Mg2GeO4 (Fd-3m): calculated and measured properties

### Highest zone-center phonon (calculated without LO-TO splitting)
| source | value | notes |
|---|---|---|
| PET-OMat-S (machine-learned potential) | 716.9 cm⁻¹ | calculated |
| PET-OMAD-S (machine-learned potential) | 746.7 cm⁻¹ | calculated |
| rigid-ion Morse (force field) | 878.2 cm⁻¹ | calculated |
| r2SCAN0 | 811 cm⁻¹ | calculated |
| DFT-r2SCAN | 771 cm⁻¹ | calculated |
| BLYP | 700.5 cm⁻¹ | calculated |
| DFT-PBEsol | 743.9 cm⁻¹ | calculated |
| vdW-DF2 | 679.5 cm⁻¹ | calculated |
| DFT-HSE06 | 783 cm⁻¹ | calculated |
| HISS | 818.1 cm⁻¹ | calculated |
| lab | 777 cm⁻¹ | powder, Raman |

### C44
| source | value | notes |
|---|---|---|
| DFT-r2SCAN | 125.4 GPa | calculated |
| MACE-MPA-0 (machine-learned potential) | 107.5 GPa | calculated |
| rigid-ion Morse (force field) | 102.1 GPa | calculated |
| DFT-PBEsol | 115.6 GPa | calculated |
| SevenNet-0 (machine-learned potential) | 101.4 GPa | calculated |
| DFT-HSE06 | 126 GPa | calculated |
| lab | 126 GPa | spinel, single crystal, 298 K |

### Bulk modulus
| source | value | notes |
|---|---|---|
| rigid-ion Morse (force field) | 170.4 GPa | calculated |
| MACE-MPA-0 (machine-learned potential) | 155 GPa | calculated |
| r2SCAN+U | 177 GPa | calculated |
| DFT-PBEsol | 171.4 GPa | calculated |
| AFQMC on the volume (with the RPA's size correction) | 180 GPa | calculated |
| the RPA on the bulk modulus (on r2SCAN's orbitals) | 178 GPa | calculated |
| AFQMC on the volume (with the RPA's size correction and r2SCAN's curve) | 180 GPa | calculated |
| DFT-HSE06 | 180 GPa | calculated |
| r2SCAN+rVV10 | 181 GPa | calculated |
| DFT-r2SCAN | 177 GPa | calculated |
| SevenNet-0 (machine-learned potential) | 158.1 GPa | calculated |
| lab | 179 GPa | spinel, single crystal, 298 K, adiabatic |